## Ba4H3FCl4 (I-42m, tetragonal)
PBE results
directionally averaged hole effective mass (harmonic mean): 1.532 m₀
mixing enthalpy with respect to P4/nmm BaFCl and P4/nmm BaHCl: 0.014 meV per atom

## Pd3PtGe2Si2 (Pm, monoclinic)
PBE results
remark: doubtful: it includes the strain energy of another functional's geometry
formation energy: -0.50 eV per atom

## Ga2Al3 (Immm), (010) surface, 4.1 Å film
rSCAN results
vacuum work function: 4.50 eV

## (110) delta′-dititanium nitride surface (I41/amd, tetragonal), 4.4 Å film
PBE results
remark: doubtful: it includes the strain energy of another functional's geometry
surface energy γ: 2.72 J/m^2

## NaSbSeTe (R3m, rhombohedral)
PBEsol results
remark: doubtful
εs: 48.5

## (010) orthorhombic copper germanium selenide surface, 17.8 Å film
LDA results
vacuum work function: 5.12 eV

## BN (P-6m2)
rev-vdW-DF2 results
V/N: 8.9 Å³ per atom
measured: BN (F-43m): volume = 5.91 Å³/atom (diffraction)

## cubic diamond (carbon), (111) slab, 6.2 Å film, hydrogen-capped
PBE0@PBE results
VBM depth below vacuum: 4.77 eV

## GeTiO3 (R-3, rhombohedral), two-dimensional structure, 2 layers
PBE results
VBM depth below vacuum: 5.26 eV

## In2Al4N5P (P3m1), neutral Al vacancy (site 4 of 4), 36-atom cell, from the pure elements
LDA results
remark: doubtful: it includes the strain energy of another functional's geometry
energy of formation: 1.82 eV

## Ge3Sn2SiN8 (Pm, monoclinic)
PET-MAD-S 1.6 (machine-learned potential) results
formation energy: -0.19 eV per atom

## AuCuSn2 intermetallic (P-3m1, trigonal), (10-10) slab, 3.7 Å film
rev-vdW-DF2 results
remark: doubtful: it includes the strain energy of another functional's geometry
surface energy γ: 0.70 J/m^2

## Li2Cu2SeTe (P4mm, tetragonal), arsenic-on-tellurium substitution, 1 in 4
PET-OMAD-S (machine-learned potential) results
ΔE_sub: 0.36 eV

## (10-10) Zr3CN2 surface (P-3m1, trigonal), 5.6 Å film
LDA results
vacuum work function: 3.27 eV

## InGa3Se3S (P3m1)
PBE+D3(BJ) results
a-axis length: 3.787 Å
unit cell dimension c: 16.04 Å

## Fe2CoNi (Pmma)
MACE-MPA-0 (machine-learned potential) results
G_VRH: 51.96 GPa
modulus of elasticity (Hill average): 139.7 GPa
Poisson's ratio (Hill): 0.344
polycrystalline longitudinal sound velocity: 5.139 km s⁻¹
vt (polycrystal): 2.506 km s⁻¹
θD from elastic constants: 371.3 K